Calculated properties

[DFT-r2SCAN] triclinic CdGaAlSSe₃ [P1, #1], +1% biaxial strain parallel to (001): theoretical band gap = 2.47 eV
[DFT-HSE06] rhombohedral ordered In₀.₂Ga₀.₆Al₀.₂P [R3m, #160]: theoretical band gap = 1.92 eV
[DFT-HSE06] monoclinic Zr₄Sc₂C₃ [C2/m, #12]: theoretical band gap = 0.00 eV
[AK13] zinc-blende SiC, +1% biaxial strain parallel to (110): theoretical band gap = 2.12 eV; vs measured: unstrained SiC (3C, F-43m): band gap = 2.36 eV (approximate)
[PBEsol+DMFT] monoclinic V₄TiO₈ [C2/m, #12] (remark: not the ground state): theoretical band gap = 0.61 eV
[DD-RSH-CAM+SOC] orthorhombic NaBiTi₂O₆ [Imm2, #44], in the NaBiHf₂O₆ lattice: theoretical band gap = 4.91 eV; vs measured: unstrained Na0.5Bi0.5TiO3 (alloy, R3c): optical gap = 3.03 eV (ceramic, UV-visible)
[LC-ωPBE] trigonal Pb₅SnS₄Se₂ [P3̄m1, #164], -1.2% biaxial strain parallel to (112̄0): theoretical band gap = 4.07 eV
[DFT-HSE06] orthorhombic HfZr₂Rh₆Ga₃ [Immm, #71], external pressure of 7.5 GPa: theoretical band gap = 0.00 eV
[SG4] monoclinic Sc₂InYN₄ [P2/m, #10]: theoretical band gap = 0.68 eV
[DFT-HSE06] trigonal YTi₂N₃ [P3̄m1, #164], in the YZr₂N₃ lattice: theoretical band gap = 0.00 eV
[optB88-vdW] monoclinic ordered Cs₀.₅Na₀.₅H₂N [Pm, #6]: theoretical band gap = 1.44 eV
[HISS] ZrTiB4 [P6/mmm], 2 + 2 superlattice: theoretical band gap = 0.00 eV
[DD-r2SCANH+SOC] scheelite-type BaWO₄: theoretical band gap = 7.86 eV
[WC] triclinic ordered MgAu₂Se₁.₅S₂.₅ [P1, #1]: theoretical band gap = 0.31 eV
[HISS] rhombohedral Y₂Ir₃Ga [R3̄m, #166]: theoretical band gap = 0.00 eV
[DFT-HSE06] monoclinic KNa₂SbSeS₃ [Cm, #8]: theoretical band gap = 3.01 eV
[r2SCANh] half-Heusler NbIrGe [F-43m]: theoretical band gap = 1.37 eV
[GW (G0W0 from r2SCAN)] triclinic SeIBr [P1, #1]: theoretical band gap = 2.04 eV
[DFT-HSE06] Cs2AsF5 [I4mm]: theoretical band gap = 6.05 eV
[r2SCANh] cubic H₈PNF₂ [F4̄3m, #216]: theoretical band gap = 7.36 eV
[DD-PBE0] BN [Fmm2]: theoretical band gap = 5.50 eV; vs measured: BN (P63/mmc): optical gap = 5.96 eV (luminescence excitation)
[LDA+U] seifertite (SiO₂): theoretical band gap = 5.96 eV; vs measured: SiO2 (phase not stated): band gap = 9.0 eV (300 K)
[DFT (LDA)] K2PtSe2 [Immm]: theoretical band gap = 0.85 eV
[DFT (LDA)] cubic ZnTe [F4̄3m, #216], under uniaxial strain of +1.2% in the [001] direction: theoretical band gap = 1.30 eV; vs measured: unstrained ZnTe (F-43m): band gap = 2.39 eV (2 K)
[r2SCAN50] orthorhombic Cs₂CdS₂ [Ibam, #72], -1.6% biaxial strain parallel to (010): theoretical band gap = 5.81 eV
[DFT-HSE06] monoclinic BaAg₂SiSeS₃ [Cm, #8]: theoretical band gap = 1.85 eV
[DFT-HSE06] β-Sn [I41/amd], -3.6% uniaxial strain along [100]: theoretical band gap = 0.00 eV; vs measured: unstrained Sn (I41/amd): band gap = 0 eV (a metal, no gap)
[r2SCAN+D3(BJ)] monoclinic InAl₂P₂As [Cm, #8], in the InAl₂P₂Sb lattice: theoretical band gap = 1.76 eV
[DFT-HSE06] tetragonal MgHf₂Au₃ [P4/mmm, #123], external pressure of 10 GPa: theoretical band gap = 0.00 eV
[DFT-r2SCAN] cubic MgRh₂Ga [Fm3̄m, #225]: theoretical band gap = 0.00 eV
[PBEsol+D3(BJ)] monoclinic ordered Mg₀.₅Cd₀.₅HOF [Pm, #6]: theoretical band gap = 2.77 eV
[HISS] hexagonal Fe₅Co [P6̄2m, #189]: theoretical band gap = 0.00 eV